* In2Al4AsPSb4 [Cm, monoclinic], applied [001]–[010] shear of +1.12%: HSE06 hybrid DFT calculated band-gap energy 0.3 eV
* TiVO4 [Pmc21, orthorhombic]: SevenNet-0 (machine-learned potential) minimum optical phonon frequency ω_min at the Γ point (imaginary modes negative) 27.30 cm⁻¹
* KSnAs [P63mc, hexagonal]: r2SCAN meta-GGA V/N 32 Å^3/atom [experimental value: volume = 31.21 Å³/atom (diffraction)]
* AuBiS [P1, triclinic]: PET-OMat-S (machine-learned potential) V/N 28 Å^3/atom
* SnSi4C [Imm2], -1.2% biaxial strain in the (001) plane: DFT (PBEsol) calculated band-gap energy 0.0 eV
* PtCu2 [P-3m1, trigonal]: PET-OMat-S (machine-learned potential) formation energy from the elements -0.1 eV per atom
* RuInSe4 [P21/c, monoclinic]: r2SCAN meta-GGA formation energy from the elements -0.4 eV per atom
* Cu2MgI4 [Cmmm, orthorhombic]: r2SCAN meta-GGA minimum optical phonon frequency ω_min at the Γ point (imaginary modes negative) -70.51 cm⁻¹
* La4PdAg3 [Pmm2, orthorhombic], biaxially strained by -0.75% in the (001) plane: r2SCAN meta-GGA V/N 28 Å^3/atom
* Ca2Sr2SiGe [P-4m2, tetragonal], at 4.5 gigapascals: HSE06 hybrid DFT dilatation ΔV/V -10.22 %
* BaSiSb2O8 [C2/m, monoclinic]: DFT-LDA (remark: doubtful: it includes the strain energy of another functional's geometry) formation energy from the elements -2.1 eV per atom
* CdI2-type PtSe2: HSE06 hybrid DFT calculated band-gap energy 0.0 eV [experimental value: PtSe2 (1T, P-3m1): band gap = 0.62 eV (film, bilayer, scanning tunneling spectroscopy)]
* cubic perovskite KNiF3, biaxially strained by +0.75% in the (001) plane: r2SCAN meta-GGA magnetic moment per atom 0.0 Bohr magnetons per atom
* V4GaC2As [P-6m2, hexagonal]: r2SCAN meta-GGA unit-cell edge length a 3.017 angstrom, c-axis lattice parameter 11.98 angstrom, ρ 6.550 g cm⁻³, mean NN distance 2.177 angstrom
* Gd2C [R-3m, rhombohedral], -1% strain applied along the [0001] axis: r2SCAN meta-GGA V/N 23 Å^3/atom
* In4PAsSb2 [C2, monoclinic]: vdW-DF2 (remark: doubtful: it includes the strain energy of another functional's geometry) relative energy E_rel (reference: I-42m ordering) -14.19 meV atom⁻¹
* PtAg4In [P-6m2, hexagonal]: DFT (PBEsol) electronic DOS in a window of about ±0.2 eV centered on the Fermi energy 0.350 states/eV per atom
* DyPo [R-3m, rhombohedral], biaxially strained by +2.4% in the (11-20) plane: DFT (PBEsol) V/N 33 Å^3/atom [experimental value: unstrained DyPo (Fm-3m): volume = 29.99 Å³/atom (diffraction)]
* HfS3 [Cmcm, orthorhombic]: N12 calculated band-gap energy 1.0 eV [experimental value: HfS3 (ZrSe3 type, P21/m): optical gap = 2.8 eV (optical absorption)]
* Ag3BiTe4 [C2/m, monoclinic]: DFT (PBEsol) electronic DOS in a window of about ±0.2 eV centered on the Fermi energy 0.385 states/eV per atom
* HfTa3W4 [P4/mmm, tetragonal]: PET-OMat-S (machine-learned potential) K_0 214 GPa
* C8H8BrNO2 [P21, monoclinic]: r2SCAN+D3(BJ)-ATM calculated min. direct gap 2.834 eV
* ZrFeCoGa [F-43m, cubic]: optPBE-vdW formation energy from the elements -0.4 eV per atom
* LaTlS2 [R-3m, rhombohedral], same cell size and shape as ErTlS2: r2SCAN meta-GGA calculated min. direct gap 2.172 eV